Crystal & Symmetry & System & Method & Remark & Result & experiment \\
\hline
CuAu-ordered Al0.5Ga0.5As & - & - & PBEsol+D3 & - & lowest zone-centre optic mode frequency (negative when imaginary) 78.00 cm⁻¹ & - \\
bismuth selenide & - & atomically thin sheet & LDA & - & computed minimum direct band gap 1.200 eV & - \\
monoclinic Zr3Ti4N7 & No. 12 & uniaxial [001] strain of +1.6% & PBEsol & - & average volume per atom 11 Å3/atom & - \\
monoclinic SnZrGe2Si2N8 & No. 6 & under biaxial strain of -3% in the (010) plane & PBE & - & computed band gap 1.9 eV & - \\
tetragonal ordered InAs0.5Sb0.5 & No. 115 & - & PBE & - & average volume per atom 33 Å3/atom & - \\
monoclinic ordered Sn1.5Ge0.5SiN4 & No. 6 & under biaxial strain of +3% in the (001) plane & PBEsol & - & longest Sn bond length in the first coordination shell 2.106 Å; out-of-plane strain ε⊥ for the (001) orientation -2.675 % & - \\
orthorhombic cobalt chromate & No. 63 & under biaxial strain of +1.6% in the (010) plane & MACE-MPA-0 (machine-learned potential) & - & E_strain 2.733 meV per atom; half-trace of the in-plane stress tensor (compression negative) 2.050 GPa & - \\
SnZrF6 & - & sheet & PBE & - & electron affinity (EA) 2.0 eV & - \\
ordered GaSe0.5S0.5 & - & atomically thin sheet & LDA & - & computed band gap 2.3 eV & - \\
Na3PaF8 & I4/mmm & -1.2% uniaxial strain along [001] & PBEsol & - & average volume per atom 13 Å3/atom & unstrained Na3PaF8 (I4/mmm): volume = 13.79 Å³/atom (diffraction) \\
SnSe2 & - & sheet, +1.2% uniaxial strain in its plane, at right angles to a shortest lattice vector & PET-OMat-S (machine-learned potential) & - & lowest zone-centre optic mode frequency (negative when imaginary) 103.1 cm⁻¹ & - \\
Ta4HfNbC2N4 & P3m1 & - & MACE-MPA-0 (machine-learned potential) & - & lowest zone-centre optic mode frequency (negative when imaginary) 43.83 cm⁻¹ & - \\
hexagonal GST-147 & - & - & LDA & doubtful: the gap is so narrow that the bands may be crossed or inverted & computed band gap 0.1 eV & GeSb4Te7 (amorphous): optical gap = 0.5 eV (film, optical transmission) \\
HfNbS4 & - & atomically thin sheet, +1% in-plane biaxial strain & PBEsol & - & avg. NN distance rNN 2.484 Å; z_max − z_min of the atomic positions 2.984 Å; shortest Nb nearest-neighbour distance 2.473 Å; longest Nb bond length in the first coordination shell 2.483 Å & - \\
Sr6SnPbO2 & Fm-3m & on the lattice of Ca6SnPbO2 & PBE & - & Hill shear modulus 56.92 GPa; isotropic Young's modulus in the Voigt–Reuss–Hill (VRH) scheme 142.4 GPa; C11 179.5 GPa; C12 53.05 GPa; C44 53.06 GPa; Poisson's ratio from the Hill-averaged bulk and shear moduli 0.251 & - \\
tetragonal ordered Sc0.5In0.5N & No. 123 & - & PBEsol & without LO-TO splitting & top zone-centre optical mode 510 cm⁻¹ & - \\
tetragonal Pb2AlNbO6 & No. 123 & uniaxial [110] strain of +2% & PET-MAD-S 1.6 (machine-learned potential) & - & E_strain 3.812 meV per atom; axial stress under uniaxial loading (tensile positive) 4.975 GPa & - \\
greenockite (cadmium sulfide) & - & - & HSE06+D3(BJ) & - & computed minimum direct band gap 2.278 eV & band gap = 2.42 eV (bulk) \\
rhombohedral RbLuAsI & No. 160 & under 4 GPa pressure & PBE & - & computed band gap 1.7 eV & - \\
rhombohedral ZnRuPBi & No. 160 & - & PBE & - & crystal density 8.383 g/cm3; avg. NN distance rNN 2.530 Å; a-axis lattice constant 3.682 Å; lattice constant c 20.57 Å; avg. NN distance at the Zn site (13 neighbors) 3.218 Å & - \\
wurtzite aluminum phosphide & No. 186 & - & LDA & - & average volume per atom 20 Å3/atom & - \\
tetragonal HfVS4 & No. 115 & - & PET-OMat-S (machine-learned potential) & - & average volume per atom 19 Å3/atom & - \\
Zr2CuSe4 & Fd-3m & - & PET-OMAD-S (machine-learned potential) & without LO-TO splitting & top zone-centre optical mode 256 cm⁻¹ & - \\
monoclinic ordered Ta0.5Nb0.5As0.5P0.5 & No. 7 & - & PBE & - & a-axis lattice constant 4.815 Å; unit cell dimension b 4.823 Å; lattice constant c 6.265 Å; crystal density 9.389 g/cm3; avg. NN distance rNN 2.566 Å; angle between the a and c axes of the conventional cell 112.6 ° & - \\
CdCoBr4 & - & atomically thin sheet & PBE & - & net magnetization 0.5 μB per atom & - \\
In6P5As & Cm & - & HSEsol & - & computed minimum direct band gap 1.071 eV & - \\
Ga6N5P & P3m1 & - & PET-OMat-S (machine-learned potential) & - & lowest zone-centre optic mode frequency (negative when imaginary) 60.96 cm⁻¹ & - \\
hexagonal NbMoS4 & No. 187 & - & rVV10 & - & crystal density 4.550 g/cm3; avg. NN distance rNN 2.470 Å; a-axis lattice constant 3.295 Å; lattice constant c 12.31 Å; avg. NN distance at the Mo site (6 neighbors) 2.453 Å & - \\
K6ZnS4 & P63mc & - & r²SCAN & - & average volume per atom 29 Å3/atom & - \\
trigonal CdMg5O6 & No. 156 & under 8 GPa pressure & PBE & - & a-axis lattice constant 3.280 Å; lattice constant c 15.61 Å; crystal density 3.767 g/cm3; avg. NN distance rNN 1.968 Å; avg. NN distance at the Mg site (4 neighbors) 1.963 Å & - \\
orthorhombic LaNiGa2 & No. 65 & under 6 GPa pressure & PBEsol & - & computed band gap 0.0 eV & - \\
orthorhombic Ag5InSnSb & No. 25 & (001) in-plane biaxial strain of +3%, no out-of-plane cell relaxation & PW91 & - & mean density of states in a window of roughly ±0.2 eV centred on EF 0.346 states/eV per atom; E_strain 14.54 meV per atom; half-trace of the in-plane stress tensor (compression negative) 3.436 GPa & - \\